| formula | space group | system | lab value | functional | remark | result |
|---|---|---|---|---|---|---|
| Be2Ir4GaAl | R-3m | (0001)-plane biaxial strain: +1.6% | - | LAK | - | electronic DOS in a window of about ±0.2 eV centered on the Fermi energy 0.222 states/eV per atom |
| MnFePdNi5 | Immm | +1.2% biaxial strain in the (010) plane | - | PBEsol | - | longest Ni–X distance (X = first-shell neighbor) 2.559 Å; strain along the (010) plane normal -0.780 % |
| Sn2ZrTiO6 | Pmm2 | -1.5% uniaxial strain along [010] | - | PBEsol | - | strain energy 1.347 meV atom⁻¹; stress along the uniaxial loading direction (positive for tension) -1.973 GPa |
| Be5Hf | P6/mmm | - | a = 4.534, c = 3.471 Å (CaZn5 type, X-ray diffraction), density = 6.006 g/cm³ (X-ray density) | PBE | - | lattice constant a 4.530 Å; c-axis lattice parameter 3.441 Å; D_calc 6.070 g/cc; average nearest-neighbor distance 2.237 Å; minimum distance from Hf to its nearest neighbors 2.616 Å; longest Hf–X distance (X = first-shell neighbor) 2.844 Å |
| InAlO3 | R3c | - | - | AM05 | - | volume 10.2 Å³ per atom |
| SnSi3 | Fmm2 | - | - | PBEsol | - | longest Sn–X distance (X = first-shell neighbor) 2.618 Å |
| NaGe2 | P-3m1 | - | - | PBE | - | incompressibility 31 GPa |
| LaCuOS | P4/nmm | - | - | PBE | without LO-TO splitting | top zone-centre optical mode 450 cm-1 |
| ErPt5 | P6/mmm | ε = -2.4% along [11-20], all other strain components zero | - | PBEsol | - | average nearest-neighbor distance 2.684 Å; minimum distance from Er to its nearest neighbors 2.994 Å; longest Er–X distance (X = first-shell neighbor) 3.424 Å |
| rocksalt ScS | Fm-3m | - | volume = 17.23 Å³/atom (diffraction) | PBEsol | - | volume 17.0 Å³ per atom |
| Li2AuAgCd4 | R3m | - | - | LDA | - | electronic DOS in a window of about ±0.2 eV centered on the Fermi energy 0.293 states/eV per atom |
| CoNi3GeSi3 | Pm | - | - | PBEsol | - | volume 12.0 Å³ per atom |
| AgBiCl4 | - | sheet | - | LDA+SOC | - | calculated VBM–CBM gap 1.22 eV |
| Co2HfPt2 | I4/mmm | - | - | PBEsol | - | D_calc 15.06 g/cc; average nearest-neighbor distance 2.541 Å; lattice constant a 3.415 Å; c-axis lattice parameter 12.98 Å; average nearest-neighbor distance at the 5-coordinate Pt site 2.582 Å |
| Hf2Zr2TiN5 | I4mm | - | - | PET-OMAD-S (machine-learned potential) | - | E_form -1.93 eV atom⁻¹ |
| Sr2HfTiO6 | Amm2 | - | - | PBEsol | - | volume 12.9 Å³ per atom |
| Al2PAs | P-4m2 | applied [100]–[001] shear of +5.4% | - | PBE0 | - | calculated VBM–CBM gap 2.35 eV |
| Re3Fe3Ni2 | Amm2 | - | - | PBE | - | magnetization M 0.49 μB/atom |
| Hf3SnO8 | Amm2 | - | - | LDA | - | lattice constant a 3.515 Å; b-axis lattice constant 7.104 Å; c-axis lattice parameter 10.30 Å; D_calc 10.10 g/cc; average nearest-neighbor distance 2.032 Å |
| CuPdCo4Pt2 | P2/m | - | - | MACE-MPA-0 (machine-learned potential) | - | volume 13.1 Å³ per atom |
| rocksalt SrO | Fm-3m | - | melting point = 2665 °C (B1) | r2SCAN | - | melting point 2676 K |
| cubic Li2S | - | (001)-plane biaxial strain: -2% | unstrained Li2S (Fm-3m): volume = 15.62 Å³/atom (diffraction) | WC | - | volume 15.1 Å³ per atom |
| Ni4SiGe3 | Pm | (100)-plane biaxial strain: +1% | - | PET-OMat-S (machine-learned potential) | - | volume 13.4 Å³ per atom |
| Zn2SeTe | P3m1 | applied [11-20]–[1-100] shear of +3% | - | Stillinger-Weber (force field) | - | strain energy 2.488 meV atom⁻¹; τ 1.016 GPa |